First-principles data

| crystal | symmetry | case | measured | method | remark | result |
|---|---|---|---|---|---|---|
| Cu3Au-type Ni$_3$Sn | - | uniaxial [001] strain of +1.2% | unstrained Ni3Sn (P63/mmc): band gap = 0 eV (metallic, no gap) | HSE06 | - | computed bandgap 0.0 eV |
| C4H10F4PbS2 | P21/c | - | - | r2SCAN+D3(BJ) | - | formation energy -0.7 eV/atom |
| Hg$_3$Sn$_2$Se$_2$Te$_3$ | C2/m | - | - | LDA | - | N(E) within ~0.2 eV of E$_F$ 0.299 states/eV per atom |
| Hf$_2$Rh$_2$GaAl | P$\bar{6}$m2 | - | - | PBEsol | without LO-TO splitting | top zone-centre optical mode 335 cm⁻¹ |
| TiNiAgAl | F$\bar{4}$3m | - | - | PBEsol | - | N(E) within ~0.2 eV of E$_F$ 0.547 states/eV per atom; mean Fermi speed 2.194 10⁵ m/s; Hill-averaged shear modulus G$_H$ 38.07 GPa; isotropic Young's modulus in the Voigt–Reuss–Hill (VRH) scheme 105.0 GPa; Poisson's ratio (Hill) 0.379 |
| YbPd$_3$B$_2$ | P6/mmm | - | - | r²SCAN | doubtful: two programs disagree under PBEsol | N(E) within ~0.2 eV of E$_F$ 0.332 states/eV per atom |
| Sc$_4$Ni$_6$SiGe | P$\bar{3}$m1 | - | - | PBEsol | - | V/N 14 Å³ per atom |
| NbPt$_2$SSe$_5$ | P3m1 | - | - | rev-vdW-DF2 | - | formation energy -0.5 eV/atom |